Calculated properties

- TiHfCN [P4/mmm], (110) facet, film 4.4 angstroms in thickness: PBE N(E) within ~0.2 eV of E_F 0.351 states/eV per atom
- Al, film with its surfaces parallel to the (0001) planes, thickness of about 7 Å, with substitution of the outermost Al by Co: PBE N(E) within ~0.2 eV of E_F 1.512 states/eV per atom, spin polarization P close to the Fermi level -61.62 %
- SrAg₂ [Imma], (110) facet, film 4.0 angstroms in thickness: PBE N(E) within ~0.2 eV of E_F 0.313 states/eV per atom
- tetragonal WSi2 [I4/mmm], (110) surface, 4.5 Å film: PBEsol N(E) within ~0.2 eV of E_F 0.683 states/eV per atom
- InSb [Pmmn], (010) facet, film 9.0 angstroms in thickness: PBE (remark: doubtful) N(E) within ~0.2 eV of E_F 0.439 states/eV per atom
- Na2CuO2 [Immm], (010) surface, 9.1 Å film: r²SCAN N(E) within ~0.2 eV of E_F 0.110 states/eV per atom, spin polarization P close to the Fermi level 99.77 %, maximum site-projected spin moment 0.576 Bohr magnetons
- Ba₂Ag₂CS [P6̄m2], (112̄0) facet, film 8.5 angstroms in thickness: PBEsol N(E) within ~0.2 eV of E_F 0.564 states/eV per atom
- TiNbP2 [Imm2], (100) surface, 8.3 Å film: PBE N(E) within ~0.2 eV of E_F 0.924 states/eV per atom
- AlB2-type NbB2 [P6/mmm], (11-20) surface, 7.7 Å film: LDA (remark: doubtful) N(E) within ~0.2 eV of E_F 0.252 states/eV per atom
- GaSb [P4/mmm]: PBEsol N(E) within ~0.2 eV of E_F 0.414 states/eV per atom
- CoFe [Pm3̄m], (110) facet, film 5.9 angstroms in thickness: PBEsol N(E) within ~0.2 eV of E_F 0.733 states/eV per atom, spin polarization P close to the Fermi level -61.72 %, maximum site-projected spin moment 2.834 Bohr magnetons
- CaMnSi [P4/nmm]: PBE+D2 N(E) within ~0.2 eV of E_F 0.723 states/eV per atom, spin polarization P close to the Fermi level -17.47 %, maximum site-projected spin moment 2.048 Bohr magnetons [experiment: ordered moment = 3.27 μB (powder, for Mn, neutron diffraction)]
- Sn, film with its surfaces parallel to the (100) planes, thickness of about 12 Å, with substitution of the outermost Sn by Sb: PBE+SOC (remark: doubtful: the k-mesh, or the interpolation on it, may be too coarse) N(E) within ~0.2 eV of E_F 0.514 states/eV per atom
- TiCoSi₄ [Amm2]: r²SCAN+rVV10 N(E) within ~0.2 eV of E_F 0.535 states/eV per atom
- CaGeSi [R3m]: PBE N(E) within ~0.2 eV of E_F 0.193 states/eV per atom, avg. Fermi velocity v_F 4.263 10⁵ m/s
- RbRu₂Ge₂ [Fddd], (010) facet, film 5.3 angstroms in thickness: optB88-vdW N(E) within ~0.2 eV of E_F 1.032 states/eV per atom
- Nb₂CrFe [P4/mmm]: PBE N(E) within ~0.2 eV of E_F 0.676 states/eV per atom, avg. Fermi velocity v_F 2.920 10⁵ m/s, spin polarization P close to the Fermi level 17.85 %, maximum site-projected spin moment 0.651 Bohr magnetons
- MoMn [Cmmm], (010) facet, film 12.7 angstroms in thickness: PBEsol N(E) within ~0.2 eV of E_F 1.127 states/eV per atom, spin polarization P close to the Fermi level 29.79 %, maximum site-projected spin moment 2.100 Bohr magnetons
- MoFeAl6 [C2/m]: PBEsol N(E) within ~0.2 eV of E_F 0.551 states/eV per atom
- Ni3Sn-type MoRh₃, (0001) facet, film 6.6 angstroms in thickness: PBE N(E) within ~0.2 eV of E_F 1.494 states/eV per atom
- AuCu3-type LaPd₃: optB88-vdW (remark: doubtful) N(E) within ~0.2 eV of E_F 0.255 states/eV per atom
- PdAuSn₈ [C222]: r²SCAN N(E) within ~0.2 eV of E_F 0.368 states/eV per atom
- Ni₂Cu₃ [C2/m]: PBEsol (remark: doubtful) N(E) within ~0.2 eV of E_F 0.745 states/eV per atom
- ordered Ta₀.₅Nb₀.₅As₀.₅P₀.₅ [Imm2]: PBE N(E) within ~0.2 eV of E_F 0.161 states/eV per atom, avg. Fermi velocity v_F 3.508 10⁵ m/s
- Fe₂ZrSi₂ [I4/mmm], (100) facet, film 5.7 angstroms in thickness: PBEsol (remark: doubtful) N(E) within ~0.2 eV of E_F 1.073 states/eV per atom
- TiPtSe₂Te₂ [Pm], two-dimensional (2D) nanosheet, number of layers: 1: LDA N(E) within ~0.2 eV of E_F 0.343 states/eV per atom
- B2 RhAl [Pm-3m], (110) surface, 10.6 Å film: PBE N(E) within ~0.2 eV of E_F 0.361 states/eV per atom
- Hg₂AsI [R3m]: PBE+D3(BJ) N(E) within ~0.2 eV of E_F 0.088 states/eV per atom
- TaS2 [R-3m], sheet, 3 layers: PBE N(E) within ~0.2 eV of E_F 0.480 states/eV per atom
- NiAs-type VP, (101̄0) facet, film 10.9 angstroms in thickness: MS2 N(E) within ~0.2 eV of E_F 0.901 states/eV per atom
- IrPtSi₂ [P2₁/m], (010) facet, film 5.3 angstroms in thickness: PBE N(E) within ~0.2 eV of E_F 0.450 states/eV per atom
- Au₂In₃Sn [R3̄m], (101̄1) facet, film 8.0 angstroms in thickness: r²SCAN (remark: doubtful) N(E) within ~0.2 eV of E_F 0.371 states/eV per atom